With RS-DDH, we obtain for Bi2InS4I (C2/m) a calculated direct band gap of 2.190 eV.
With r2SCAN+SOC, we obtain for C₄H₂₄F₁₂N₁₂Zr₂ (P1̄) (remark: doubtful: the cell may not be fully relaxed) a calculated direct band gap of 5.538 eV.
Calculations on delafossite AlAgO₂ (R3̄m) (+1.5% uniaxial strain along [11-20], other dimensions held) with HSE yield a calculated direct band gap of 4.193 eV, a median photon energy hν for optical transitions of 6.874 eV, a strain energy of 2.206 meV per atom and a σ_uniaxial (tensile > 0) of 4.390 GPa.
Calculations on 1T-HfS₂ with GW (G₀W₀@HSE06) yield a calculated direct band gap of 3.190 eV.
Experiment gives Nb2SrO6 (P21/c) a band gap of 4.18 eV (powder, UV-vis diffuse reflectance absorption edge). With M06-SX, we obtain for Nb₂SrO₆ (Pmma) a calculated direct band gap of 4.578 eV and a median photon energy hν for optical transitions of 8.810 eV.
With GGA-PBEsol, we obtain for AlGaIn₂N₄ (Imm2) (+2% biaxial strain in the (001) plane) a calculated direct band gap of 0.621 eV.
With rVV10, we obtain for C₄Se₆ (P2₁/c) a calculated direct band gap of 1.061 eV.
With GW (G₀W₀@r2SCAN), we obtain for SnSi₅N₈ (Pm) (+2.25% shear strain between [010] and [001]) a calculated direct band gap of 5.271 eV and a median photon energy hν for optical transitions of 11.61 eV.
Calculations on AgBaPO₄ (I4̄) with HSE yield a calculated direct band gap of 4.613 eV and a median photon energy hν for optical transitions of 12.90 eV.
Calculations on K₆AsBi (P6̄m2) (+1% biaxial strain in the (10-10) plane, other dimensions held) with r²SCAN yield a calculated direct band gap of 0.432 eV.
Calculations on C₁₀H₆Al₂F₄N₄ (C2/m) (on the lattice of C10H6Ga2F4N4) with SCAN0 yield a calculated direct band gap of 5.935 eV.
Calculations on Ga₂Sr₃As₄ (C2/c) with GGA-PBEsol yield a calculated direct band gap of 0.765 eV.
In the lab, InAgS2 (I-42d) shows a band gap of 1.87 eV (300 K). With WC, we obtain for InAgS₂ (R3̄m) (remark: doubtful: the gap is so narrow that the bands may be crossed or inverted) a calculated direct band gap of 0.271 eV.
With TM, we obtain for GaHg₂CsTe₄ (I222) a calculated direct band gap of 1.125 eV.
Calculations on SbSeCl (P63mc) with DFT-LDA yield a calculated direct band gap of 0.672 eV.
With HSE, we obtain for Be₂CdS₃ (Cc) a calculated direct band gap of 4.189 eV and a median photon energy hν for optical transitions of 8.017 eV.
With HSE, we obtain for Ga₃In₂As₂P₃ (Imm2) a calculated direct band gap of 1.455 eV.
Calculations on Sc₂S₂Te (Immm) with EV93 yield a calculated direct band gap of 1.466 eV.
Calculations on Ba2AlBiO6 (I4/mmm) (on the lattice of Sr2AlBiO6) with B3PW91 yield a calculated direct band gap of 2.286 eV.
Calculations on HfLi₂K₂S₄ (C2/m) (+1.12% shear strain between [010] and [001]) with AM05 yield a calculated direct band gap of 1.470 eV.
Calculations on scotlandite (PbSO₃) (+1.2% shear strain between [010] and [100]) with GGA-PBEsol yield a calculated direct band gap of 3.259 eV.
In experiments on Bi2Te1.5S1.5 (alloy, R-3m), the band gap is 0.2 eV (ARPES at 10-80 K). Calculations on Bi₄Te₃S₃ (Cm) with HSE06+D3(BJ) yield a calculated direct band gap of 1.349 eV.
With rVV10, we obtain for C₆H₃I₃ (P2₁2₁2₁) (at 1.5 GPa) a calculated direct band gap of 2.538 eV.
Calculations on RuPbO₃ (P2₁/m) (at 6 GPa) with r2SCANh yield a calculated direct band gap of 1.059 eV.